First-principles data

formula	space group	system	method	cell volume per atom [A^3/atom]	measured
SrMg₂Bi₂	P3̄m1, #164	-	BEEF-vdW	33.5	-
TiNb₂C₂	Immm, #71	-	r2SCAN+SOC	12.9	-
SrCu₂O₂	I4₁/amd, #141	+1.6% uniaxial strain along [110]	GGA-PBEsol	14.4	-
HP-Bi₂O₃	-	+0.8% biaxial strain in the (0001) plane	HSE	16.6	unstrained Bi2O3 (P-421c): volume = 16.88 Å³/atom (diffraction)
Na₄H₂O₂BrCl	Pm, #6	-	CAM-B3LYP	16.1	-
MoAl	Cmcm, #63	-	HISS	14.8	-
Ta2NiAl3	P63/mmc	at 10 GPa	PET-OMat-S (machine-learned potential)	14.0	-
LaY₂In	P4/mmm, #123	-	HSE12s	31.9	-
Cd₃HgS₂Te₂	P3m1, #156	-	N12	29.7	-
CsLiCdS₂	P3m1, #156	-	WC	25.3	-
Ti₃Mo₂Pt	P4/mmm, #123	at 4 GPa	PET-OMat-S (machine-learned potential)	15.4	-
Zr3PdZn2	P4/mmm	-	r²SCAN	18.4	-
Ca₂FeCo₃Si₄	C222, #21	-	HSE	14.8	-
NbZr₂C	Cmcm, #63	-	HSE	16.6	-
A15 Ta₃Au	Pm3̄n, #223	+1% uniaxial strain along [001]	r²SCAN	17.8	unstrained Ta3Au (Pm-3n): volume = 17.78 Å³/atom (diffraction)
ZnSnAs2	R3m	-	HISS+SOC	25.0	ZnSnAs2 (I-42d): volume = 25.04 Å³/atom (diffraction)
BeCu₂BrCl₃	Cm, #8	-	GGA-PBEsol	20.3	-
Li2Al2TeSe3	C2	-	HSE	24.8	-
Ti₆Nb₂VZn₃	Cmmm, #65	-1.2% biaxial strain in the (001) plane	GGA-PBEsol	15.5	-
Ba₂CaWO₆	I4/m, #87	-	MS-PBEl	15.3	volume = 14.76 Å³/atom (diffraction)
HgZn₄Te₄S	I4̄, #82	-	GGA-PBEsol	27.0	-
Li2TeBr6	R-3	-	DFT-LDA	24.2	-
LiO	P4₂/mnm, #136	at 3 GPa	DFT-LDA	8.7	LiO (P63/mmc) at ambient pressure: volume = 8.37 Å³/atom (diffraction)
TiPtAg	P4/nmm	-	r²SCAN	16.3	-